DFT results

With r2SCAN, we obtain for Al2 In2 P1 Sb3 (space group P-4m2, No. 115) a volume of 29.9 Å³ per atom.
Calculations on Cd1 Se1 Sn1 Te1 (space group P6_3mc, No. 186) with rev-vdW-DF2 yield a formation energy of -0.27 eV per atom.
With PBEsol, we obtain for strontium platinum germanide (SrPtGe) (space group P2_13, No. 198) a density of states within about 0.4 eV of the Fermi level of 0.273 states/eV per atom.
With MACE-MPA-0 (machine-learned potential), we obtain for Sn3Si4C5 (space group P3m1) (remark: without LO-TO splitting) a highest zone-center phonon frequency of 949 cm⁻¹.
Calculations on Eu2SnSeTe2 (space group Immm) with N12 yield a net magnetic moment of 2.33 μB per atom.
Calculations on Re3Pt12Cu intermetallic (space group P4/mmm, No. 123) ([001], [100] shear strain component = +1.5%) with r²SCAN+SOC yield a density of states within about 0.4 eV of the Fermi level of 1.045 states/eV per atom.
With rev-vdW-DF2, we obtain for molybdenum tin oxide (MoSnO2) (space group P3m1, No. 156) a density of states within about 0.2 eV of the Fermi level of 0.451 states/eV per atom and a mean Fermi velocity of 5.560 10⁵ m/s.
With PET-OMat-S (machine-learned potential), we obtain for platinum copper silicide (Pt2CuSi) (space group Fmmm, No. 69) a formation energy of -0.41 eV per atom.
Calculations on MnCoZn2 intermetallic (space group I4/mmm, No. 139) (under 3 GPa) with vdW-DF yield a net magnetic moment of 1.15 μB per atom.
With SevenNet-l3i5 (machine-learned potential), we obtain for Nb3Cr intermetallic (space group P6_3/mmc, No. 194) (remark: doubtful) an energy relative to the C2/m structure of 93.00 meV/atom.
With r2SCAN, we obtain for Mn2Ir (space group C2/m) (at 6 GPa) a longest distance from Mn to its first shell of neighbours of 2.722 Å and a change in volume of -1.748 %.
Calculations on DyNiAl2 intermetallic (space group Cmcm, No. 63) with HSE06 yield a calculated band gap of 0.00 eV.
With PBEsol, we obtain for Ba2CaB2O6 (space group R-3m) a formation energy of -2.93 eV per atom.
Calculations on Cu8 In2 Pb1 Sb4 Sn1 (space group Cmmm, No. 65) with PBEsol (remark: doubtful: it relaxed to a cell whose proportions differ from the given one's by over 8%) yield a formation energy of 0.21 eV per atom.
With LDA, we obtain for Ge6 Se5 Te1 (space group C2/m, No. 12) (+1.5% axial strain in the [100] direction) (remark: doubtful: the gap is so narrow that the bands may be crossed or inverted) a calculated band gap of 0.05 eV.
With DSH, we obtain for Al3 In1 P1 Sb3 (space group Pmm2, No. 25) a calculated band gap of 1.05 eV.
With rev-vdW-DF2, we obtain for P (space group R-3m, No. 166) a volume of 24.6 Å³ per atom. Experiment gives P (Cmce) a volume of 19.03 Å³/atom (293 K, diffraction).
Calculations on Mn3CoNi4 (space group P4/mmm) (-1.5% biaxial strain in the (001) plane) with MEAM (force field) yield a volume of 11.4 Å³ per atom.
Calculations on chalcopyrite MgSiP2 (-1.5% axial strain in the [110] direction) with PET-OMat-S (machine-learned potential) yield a volume of 21.1 Å³ per atom. In the lab, unstrained MgSiP2 (I-42d) shows a volume of 20.65 Å³/atom (diffraction).
Calculations on rubidium magnesium hydride (Rb2MgH4) (space group I4/mmm, No. 139) with LDA (VWN) yield a calculated smallest direct gap of 3.288 eV.
With HLE17, we obtain for Pd2Cu7Sn3 (space group Imm2) a density of states within about 0.4 eV of the Fermi level of 0.298 states/eV per atom.
With HSE06, we obtain for Al2 B1 In1 P4 (space group Imm2, No. 44) a calculated band gap of 0.00 eV.
With LDA, we obtain for Ge1 O4 Si1 (space group P2_1, No. 4) (remark: doubtful: it includes the strain energy of another functional's geometry) a formation energy of -2.47 eV per atom.
Calculations on NaBaTiBiO6 (space group F-43m) (-0.5% biaxial strain in the (001) plane) with DD-RSH-CAM yield a calculated band gap of 3.25 eV.